Computed values

ordered In0.75Ga0.25Te in R3m was studied in HSE06+D3(BJ), where its bulk modulus B equals 30 GPa.
AlCa3 in Pm-3m was studied in r2SCAN, where its bulk modulus B equals 26 GPa.
Within r2SCAN, GaCuMg2Se4 in I-42m is found to have a bulk modulus B of 58 GPa.
Within LDA, Sn2Sb2STe4 in P-3m1 is found to have a bulk modulus B of 45 GPa.
Within PBEsol, MnTiTa in Imma (remark: doubtful: it relaxed to a cell whose proportions differ from the given one's by over 8%) is found to have a bulk modulus B of 208 GPa.
AlIn6As7 in R3m was studied in PBEsol, where its bulk modulus B equals 57 GPa.
Within PBEsol, BaRu2BGe2 in P4/mmm is found to have a bulk modulus B of 98 GPa.
Within PBEsol, GaY5 in P4/mmm is found to have a bulk modulus B of 46 GPa.
AgNaSe in P63/mmc was studied in PBEsol, where its bulk modulus B equals 36 GPa.
LaAg in Pm-3m was studied in PBEsol, where its bulk modulus B equals 57 GPa. In experiments on it, the bulk modulus is 48.9 GPa (270 K, from measured elastic constants).
CuRuHfSc in F-43m was studied in MACE-MPA-0 (machine-learned potential), where its bulk modulus B equals 133 GPa.
Ga5N4P in Imm2 was studied in PBEsol, where its bulk modulus B equals 154 GPa.
Sc2LuS4 in C2/m was studied in PBEsol, where its bulk modulus B equals 68 GPa.
Mo5Nb2Hf in I4/mmm was studied in PBEsol, where its bulk modulus B equals 230 GPa.
AgZn4 in C2/m was studied in PET-MAD-S 1.6 (machine-learned potential), where its bulk modulus B equals 84 GPa.
Within MACE-MPA-0 (machine-learned potential), SnHgAg2S4 in I-42m is found to have a bulk modulus B of 48 GPa.